At the Boltzmann equation in r2SCAN+rVV10, with P's mass set to 10 level, orthorhombic K₂CdZnP₂ (Pmm2) (temperature: 300, mass of: P, mass: 10.0) shows a mean lattice thermal conductivity at 300 K by the Boltzmann equation in r2SCAN, with one element's mass changed of 2.69 W/(m K), a lattice thermal conductivity in its best direction at 300 K by the Boltzmann equation in r2SCAN, with one element's mass changed of 3.68 W/(m K), a lattice thermal conductivity in its worst direction at 300 K by the Boltzmann equation in r2SCAN, with one element's mass changed of 1.26 W/(m K), a ratio of the best direction's lattice thermal conductivity to the worst's at 300 K by the Boltzmann equation in r2SCAN, with one element's mass changed of 2.91, a mean lattice thermal conductivity with one isotope of each element at 300 K by the Boltzmann equation in r2SCAN, with one element's mass changed of 2.72 W/(m K) and a mean width of the phonons, as a share of their frequency, at 300 K by the Boltzmann equation in r2SCAN, with one element's mass changed of 2.54 %. At the Meep, on r2SCAN level, Ti3Sn11O7 (P21) (gap: HSE06, wavelength: 365, period: 100, width: 30, height: 150) shows a wire-grid extinction ratio at 365 nm of 40.1 dB and a wire-grid transmittance at 365 nm of 63 %. At the r2SCAN+U level, trigonal CsCuO (P3̄m1) shows a bulk modulus of 24 GPa. At the r2SCAN level, the (102) face of tetragonal CaPt₂Si₂ (I4/mmm) shows a surface energy of 1.09 J/m2. At the the Bethe-Salpeter equation (on r2SCAN's bands) level, orthorhombic CsBaSb (Pnma) shows a binding energy of the lowest singlet exciton by the Bethe-Salpeter equation of 0.150 eV and a separation of the lowest singlet from the first that isn't dark of 0.000 meV. At the r2SCAN level, cubic CsAuGe₂Cl₆ (Pa3̄) shows an electronic permittivity by r2SCAN of 3.23. According to HSEsol, CaSm2Se4 (I-42d) has a volume of 23.8 Å³/atom. According to r2SCAN+U, cubic TiOTe (P2₁3) has a density of 6.42 g/cm³ and an energy above competing phases of 402 meV/atom. According to r2SCAN+rVV10, Li2BiSbSe4 (R-3m) has a formation energy of -0.77 eV/atom. According to Boltzmann equation in r2SCAN, tetragonal Zn₂SnSiAs₄ (I4̄) has a share of the lattice thermal conductivity that is tunnelling between modes at 300 K by the Boltzmann equation in r2SCAN of 0.60 %, a ratio of the best direction's lattice thermal conductivity to the worst's at 300 K by the Boltzmann equation in r2SCAN of 1.04, a lattice thermal conductivity in its worst direction at 300 K by the Boltzmann equation in r2SCAN of 14.59 W/(m K), a mean width of the phonons, as a share of their frequency, at 300 K by the Boltzmann equation in r2SCAN of 0.63 % and a mean lattice thermal conductivity at 300 K by the Boltzmann equation in r2SCAN of 14.94 W/(m K). According to r2SCAN+rVV10, the (101̄1) face of trigonal Ge₂Si₂IBr (P3m1) (remark: may be polar) has a surface energy of 0.66 J/m2. According to the RPA on the rivals' mixture (on r2SCAN's orbitals), SnGeTeSe (R3m) has an energy above the rivals' mixture by the RPA of 56 meV per atom. According to r2SCAN, the (01-12) surface of Co4Cr2O9 (P-3c1) has an ionization potential of 5.46 eV. According to r2SCAN, the (203) surface of SrCaF (P4/nmm) has a work function of 2.72 eV. At the Eliashberg theory (on r2SCAN's linear response, with PBEsol's spin-orbit correction) level, tetragonal ThSn₄ (P4/mmm) (spin-orbit: if heavy) shows a coherence length without defects in r2SCAN, with any correction for spin-orbit coupling of 102 nm, a spread of the superconducting gap over the Fermi surface in r2SCAN, with any correction for spin-orbit coupling of 41 % and a product of λ and the phonons' mean square energy of 78 meV². According to r2SCAN, cubic Sc₄P₃S (Pm3̄m) has a magnetic moment of 0.00 μB/atom. According to r2SCAN, the (0001) face of hexagonal OsBe (P6̄m2) has a surface energy of 2.49 J/m2. At the PBEsol level, hexagonal TaMo₂S₆ (P6₃/mcm) shows a logarithmic mean energy of the phonons that couple of 21.5 meV, a London penetration depth without defects of 96 nm, a coherence length without defects of 1073 nm and a product of λ and the phonons' mean square energy of 285 meV². According to r2SCAN, cubic Ti₃CdN (Pm3̄m) (ISPIN = 1) has a density of 6.20 g/cm³, a cohesive energy of 4.88 eV/atom and a states at Fermi level of 0.796 per eV per atom. In experiments on SiC (P63mc), the thermal conductivity is 4.9 W/(cm K) (4H, very high purity, lightly n-type). According to Boltzmann equation in r2SCAN, 4H-SiC (temperature: 300) has a mean lattice thermal conductivity at 300 K by the Boltzmann equation in r2SCAN of 395.11 W/(m K), a lattice thermal conductivity in r2SCAN at 300 K in the worst direction of 334.2 W/(m K), a ratio of the best direction's lattice thermal conductivity to the worst's at 300 K by the Boltzmann equation in r2SCAN of 1.27, a mean width of the phonons, as a share of their frequency, at 300 K by the Boltzmann equation in r2SCAN of 0.13 % and a share of the lattice thermal conductivity that is tunnelling between modes at 300 K by the Boltzmann equation in r2SCAN of 0.08 %. At the r2SCAN+U level, the (101) face of tetragonal BaCu₂GeO₄ (I4₁/acd) (remark: perhaps lowered by a distortion) shows a surface energy of 0.42 J/m2. At the r2SCAN level, Tb4HfAl15 (R-3m) shows a width of the hyperbolic range of photon energy of 0.00 eV, a chroma C* of 1, a lightness L* of 80, a redness a* of 0.00, a yellowness b* of -1 and a least plasma energy over polarisations of 3.54 eV. According to r2SCAN+rVV10, La3BiSe3 (Pm-3m) has a density of 5.90 g/cm³, an energy above competing phases of 278 meV/atom and a cohesive energy of 5.10 eV/atom. According to r2SCAN+rVV10, the (102) face of tetragonal CdHfN₂ (I4̄2d) has a surface energy of 2.02 J/m2. According to r2SCAN with the coupling to phonons, orthorhombic Pd₁₂P₂H₅ (Pmm2) (spin-orbit: if heavy) has a Sommerfeld coefficient γ in r2SCAN, with any correction for spin-orbit coupling of 24.02 mJ/(mol K²). At the PBEsol level, orthorhombic NbMo₂C₂ (Cmcm) shows a formation energy of -0.22 eV/atom. According to a learned potential, on a structure that the potential relaxed and DFT didn't, tetragonal Li₂FeAs (P4/nmm) has a volume by a learned potential, on a structure that it relaxed and DFT didn't of 13.14 Å³ per atom, a formation energy by a learned potential, on a structure that it relaxed and DFT didn't of -0.382 eV per atom and an energy above rivals by a learned potential, on a structure that it relaxed and DFT didn't of 211 meV per atom. At the perturbation theory (r2SCAN) level, HgZnSnTe4 (I-4) (temperature: 600, bands: hse06, carriers: electrons, doping: 19) shows an electronic permittivity, as AMSET was given it of 10.4. At the r2SCAN with the gap of HSE06, with independent particles level, changchengite (BiIrS) shows a film's extinction coefficient k at 365 nm of 2.34 and a film's refractive index n at 365 nm of 3.71. In the lab, GdB3O6 (C2/c) shows a volume of 9.81 Å³/atom (diffraction). According to r2SCAN, GdB3O6 (Cc) has a volume of 13.9 Å³/atom. At the r2SCAN level, monoclinic ScTaO₄ (P2₁/c) shows a density of 6.76 g/cm³ and a cohesive energy of 7.35 eV/atom. At the r2SCAN level, ScCoAl2 (Cmcm) shows a magnetic moment of 0.00 μB/atom.